First-principles data

crystal & space group & case & method & remark & calculated energy gap [eV] & measured \\
\hline
NaSbSeTe & - & sheet, -2.4% uniaxial strain along a shortest lattice vector & r2SCAN+D3(BJ) & doubtful: the gap is so narrow that the bands may be crossed or inverted & 0.10 & - \\
CdHgZn₂S₄ & #156 & under 8 GPa pressure & GW (G₀W₀@PBE) & - & 1.51 & - \\
TiYAl₂O₆ & #164 & sheared by +4.5% between the [1-100] and [0001] axes & WC & - & 0.00 & - \\
PtZnGe₂ & #164 & - & DFT-LDA & - & 0.00 & - \\
Cr₃AgN & #115 & - & rVV10 & - & 0.00 & - \\
tetragonal PbTiO₃ & - & -1.2% (110) biaxial strain & vdW-DF-cx & - & 1.86 & - \\
CsSbP2O8 & P-3 & +1.6% uniaxial strain along [0001], other dimensions held & r2SCAN meta-GGA & - & 3.76 & - \\
L11 PtCu & - & +1% (0001) biaxial strain & DFT (PBE) & - & 0.00 & - \\
ThCr2Si2-type BaPd₂As₂ & #139 & at the lattice parameters of BaNi₂As₂ & DFT (PBE) & - & 0.00 & unstrained BaPd2As2 (I4/mmm): band gap 0 eV (a metal, no gap) \\
ordered SnS₀.₅Se₀.₅ & #38 & at the lattice parameters of Pb₂SSe & r2SCAN meta-GGA & - & 0.86 & - \\
CSi9 & R3m & - & DFT (PBE) & - & 0.00 & - \\
ordered Ga₀.₇₅Al₀.₂₅N & #156 & -1.2% (10-10) biaxial strain & HSE06@PBE & - & 3.77 & Ga0.75Al0.25N (alloy, P63mc): band gap 3.95 eV (film, 106 nm, 300 K, spectroscopic ellipsometry) \\
AgCuO & #67 & +3.6% uniaxial deformation along [001], cell otherwise fixed & HSE06 hybrid DFT & doubtful: the step to a band edge, which was taken from another method's bands, may not hold here & 1.47 & - \\
BaSrRu₂O₆ & #38 & +1.2% (001) biaxial strain & DFT (PBEsol) & - & 0.00 & - \\
NbWO₄ & #65 & +3% (001) biaxial strain & LAK & - & 0.00 & - \\
LiFeNbO₄ & #74 & uniaxial strain ε = -1.2% along [100] & DFT-LDA & - & 0.00 & - \\
ordered Sc₀.₇₅Al₀.₂₅N & #139 & - & HSE06 hybrid DFT & - & 1.39 & - \\
InAlO₃ & #155 & -2.25% (11-20) biaxial strain & LDA (VWN) & - & 2.29 & - \\
Na6LiAgS4 & C2/m & -1% biaxial strain in the (010) plane & DFT (PBEsol) & - & 2.36 & - \\
Ni₄Ag₅Sn₃ & #156 & - & PBEsol+SOC & - & 0.00 & - \\
ordered W₀.₅Mo₀.₅S₂ & - & two-dimensional crystal & HSEsol & doubtful: the step to a band edge, which was taken from another method's bands, may not hold here & 0.32 & - \\
InScO₃ & #194 & - & PW91 & - & 2.08 & - \\
HfMoO₄F₂ & #47 & - & r2SCAN meta-GGA & - & 0.00 & - \\
CrTaTe₄ & #10 & antiferromagnetic order between adjacent (001) planes & rev-vdW-DF2 & - & 0.00 & - \\